According to DFT-r2SCAN, orthorhombic GeIrO4 in #65 has an elongation of the equilibrium shape of 1.01, a flatness of the equilibrium shape of 1.37, a share of the equilibrium shape on its main form of face of 29 %, a mean surface energy of the equilibrium shape of 1.645 J/m² and a formation energy of a 5 nm particle of -1.150 eV per atom.
According to the study of adsorption in HSE06+D4 (starting from r²SCAN+rVV10's structures), the tetragonal Ba4SbAsO(110) surface in #107 has an adsorption energy of CO by HSE06+D4 of -1.22 eV.
According to DFT-PBEsol, hexagonal YGa2 in #191 has a volume of 20.2 Å³/atom. As measured, it has a volume of 21.05 Å³/atom (diffraction).
According to DFT-r2SCAN, the rhombohedral InAsTe3(11-20) surface in #160 has a surface energy of 0.24 J/m2.
According to DFT-HSE06, orthorhombic TiTaN3 in #62 has a net moment of 0.00 μB/atom.
At the DFT-r2SCAN level, GaTiSbO6 in P42nm shows a volume of 10.7 Å³/atom.
At the RPBE level, the (310) surface of Ni3Sn2Sb in Cmcm (slab: large) shows an adsorption energy of H by RPBE of -0.38 eV, an adsorption energy of CO by RPBE of -1.18 eV and an adsorption energy of H less that of CO by RPBE of 0.80 eV.
At the DFT-r2SCAN level, the (101) surface of La2CrO6 in C2/c (no spin) shows a surface energy of 0.62 J/m2.
According to DFT-r2SCAN, the orthorhombic NiIr2(011) surface in #71 (spin polarization neglected) has a surface energy of 2.76 J/m2.
At the DFT-r2SCAN level, LiGeTe2 in P-1 shows an electronic permittivity by r2SCAN of 8.61.
According to r²SCAN, averaged at 300 K, over all directions, monoclinic CsBiSiS4 in #14 has a mean hole mass of 5.27 mₑ.
At the DFT-r2SCAN level, orthorhombic LaNbO4 in #36 shows a density of 5.98 g/cm³, an energy above competing phases of 33 meV/atom and a cohesive energy of 7.01 eV/atom. Experiment gives LaNbO4 (monoclinic, C2/c) a density of 5.906 g/cm³ (powder, X-ray density, XRD unit cell).